DFT results

HSE06 predicts that BaSrTe2O8 (space group R-3, #148) (remark: without LO-TO splitting) has a highest optical phonon frequency at Γ of 839 cm^-1.

rVV10 predicts that ZrNI (zirconium nitride iodide) (space group P4/nmm, #129) has a formation energy from the elements of -1.56 eV/atom.

DD-RSH-CAM gives Sn3MgO4 (space group Amm2, #38) a calculated energy gap of 1.79 eV.

PET-OMAD-S (machine-learned potential) gives ScGaN2 (space group P2/m, #10) (+2.4% biaxial strain parallel to (100), zero out-of-plane strain) a lowest q = 0 optical phonon frequency ν_opt (minus sign if imaginary) of -51.87 cm^-1.

PBEsol gives Nb3CN2 (space group Cm) a DOS near E_F (about ±0.2 eV) of 0.434 states/eV per atom, a Hill shear modulus of 193.0 GPa, a polycrystalline Young's modulus (Hill) of 482.0 GPa, a free-carrier plasma energy averaged over all directions of 3.764 eV, a product of resistivity and electron mean free path, averaged over directions of 13.54 10⁻¹⁶ Ω m² and a ν_VRH of 0.249.

PBEsol gives AgAu5In2 (space group I4/mmm, #139) a lowest q = 0 optical phonon frequency ν_opt (minus sign if imaginary) of 26.53 cm^-1.

r2SCAN predicts that Hf2NbC3 (space group P-3m1, #164) (ε_[0001] = +1.6%, uniaxial) has a ⟨ε_⊥⟩ of -0.317 %.

r2SCAN gives NaAlTe2 (space group P-4m2, #115) a calculated energy gap of 1.53 eV.

mBJ predicts that Cu2InGaO4 (space group P2/m, #10) (remark: doubtful) has a directionally averaged hole effective mass (harmonic mean) of 1.384 mₑ.

LDA predicts that TiZrCu (space group I4mm) has a basal-plane ρλ of 14.38 10⁻¹⁶ Ω m² and a ρ_0 × λ (∥ c) of 18.80 10⁻¹⁶ Ω m².

r2SCAN predicts that GaY2BP4 (space group Pm, #6) (with the lattice vectors of GaIn2BP4) has a lowest q = 0 optical phonon frequency ν_opt (minus sign if imaginary) of 34.68 cm^-1.

r2SCANh gives LaInO3 (lanthanum indate) (space group Imma, #74) a calculated lowest direct bandgap of 4.239 eV.

PBEsol predicts that Cu2AuZn3 (space group P4/mmm, #123) has a D_calc of 10.80 g/cm³, an average distance from each atom to its closest neighbor of 2.557 angstrom, a unit-cell edge length a of 2.937 angstrom, a unit-cell parameter c of 9.275 angstrom and an average nearest-neighbor distance at the 12-coordinate Cu site of 2.655 angstrom.

When unstrained Fe3Ga (Pm-3m) is measured, the volume is 12.67 Å³/atom (diffraction). HSE03 predicts that L12 Fe3Ga (space group Pm-3m) (+2% biaxial strain in the (001) plane) has a cell volume per atom of 12.8 Å3/atom.

r2SCAN gives purple plague (AuAl2) (remark: without LO-TO splitting) a highest optical phonon frequency at Γ of 264 cm^-1.

r2SCAN gives Ge5C (space group P-6m2) (remark: without LO-TO splitting) a highest optical phonon frequency at Γ of 624 cm^-1.